- delta′-NbN (P63/mmc): CHGNet 0.3.0 (machine-learned potential) atomic volume 11 A^3/atom [experiment: volume = 10.55 Å³/atom (diffraction)]
- tetragonal HfWO$_5$ (I4mm, tetragonal): DFT-LDA atomic volume 19 A^3/atom
- trigonal PdIn (P3m1, trigonal): DFT (PBE) atomic volume 20 A^3/atom
- orthorhombic In$_3$Al$_3$AsSb$_5$ (Pmm2, orthorhombic): MACE-MPA-0+D3(BJ) (machine-learned potential) atomic volume 31 A^3/atom
- cubic Au (Im$\bar{3}$m, cubic): r2SCAN meta-GGA atomic volume 18 A^3/atom [experiment: Au (Fm-3m): volume = 16.96 Å³/atom (diffraction)]
- orthorhombic TiNBr (Cmmm, orthorhombic), at 6 GPa: DFT (PBE) atomic volume 16 A^3/atom [experiment: TiNBr (Pmmn) at ambient pressure: volume = 18.26 Å³/atom (diffraction)]
- tetragonal ordered FeSe$_{0.25}$Te$_{0.75}$ (P4mm, tetragonal), -1.5% uniaxial strain along [100]: PBE+D3(BJ) atomic volume 20 A^3/atom
- TaVCo4 (F-43m): DFT (PBEsol) atomic volume 12 A^3/atom
- hexagonal Zr$_{10}$Al$_3$Sn$_3$ (P$\bar{6}$2m, hexagonal): SevenNet-0 (machine-learned potential) atomic volume 22 A^3/atom
- tetragonal Ba$_3$ZrHf$_2$O$_9$ (P4/mmm, tetragonal): r2SCAN meta-GGA atomic volume 15 A^3/atom
- rhombohedral V$_2$O$_3$, -1.5% uniaxial strain along [0001]: PET-OMat-S (machine-learned potential) (remark: doubtful: it relaxed to a cell whose proportions differ from the given one's by over 8%) atomic volume 11 A^3/atom [experiment: unstrained V2O3 (R-3c): volume = 9.91 Å³/atom (diffraction)]
- trigonal Al$_2$InGaO$_6$ (P$\bar{3}$m1, trigonal), +1.5% uniaxial strain along [0001]: DFT-LDA atomic volume 10 A^3/atom
- orthorhombic ordered Ge$_{0.5}$Si$_{0.5}$O$_2$ (Fmmm, orthorhombic), at 8 GPa: r2SCAN meta-GGA atomic volume 18 A^3/atom
- PbHfO2S (Pmm2), at 8 GPa: DFT (PBE) atomic volume 17 A^3/atom
- α-quartz SiO2 (P3221), -1.5% biaxial strain in the (0001) plane: PBEsol+D3(BJ) atomic volume 12 A^3/atom [experiment: unstrained SiO2 (P3121): volume = 12.58 Å³/atom (diffraction)]
- Heusler MnNi$_2$Sb (Fm$\bar{3}$m, cubic): DFT (PBE) atomic volume 14 A^3/atom [experiment: volume = 13.50 Å³/atom (diffraction)]
- cubic Li$_2$MgSn (Fm$\bar{3}$m, cubic): DFT (PBEsol) atomic volume 18 A^3/atom
- hexagonal MgCo$_6$Ge$_6$ (P6/mmm, hexagonal), -1.5% biaxial strain in the (0001) plane: DFT (PBEsol) atomic volume 12 A^3/atom [experiment: unstrained MgCo6Ge6 (P6/mmm): volume = 13.27 Å³/atom (diffraction)]
- ZrTi2Si2Ge (Cmmm), -0.75% uniaxial strain along [100]: rSCAN atomic volume 16 A^3/atom
- trigonal GaAlBN$_3$ (P3m1, trigonal): r2SCAN meta-GGA atomic volume 9 A^3/atom
- GeSi3 (P21/m), at 1.5 GPa: Tersoff (force field) atomic volume 20 A^3/atom
- Cu2ZnSiS4 (Pmn21), -3.6% biaxial strain in the (001) plane: DFT (PBEsol) atomic volume 17 A^3/atom [experiment: unstrained Cu2ZnSiS4 (Pmn21): volume = 18.26 Å³/atom (296 K, diffraction)]
- tetragonal AgZn$_2$InS$_4$ (I$\bar{4}$2m, tetragonal): SevenNet-0 (machine-learned potential) atomic volume 23 A^3/atom
- monoclinic ZrTaNb$_4$N$_6$ (C2/m, monoclinic), at 2.5 GPa: DFT (PBEsol) atomic volume 11 A^3/atom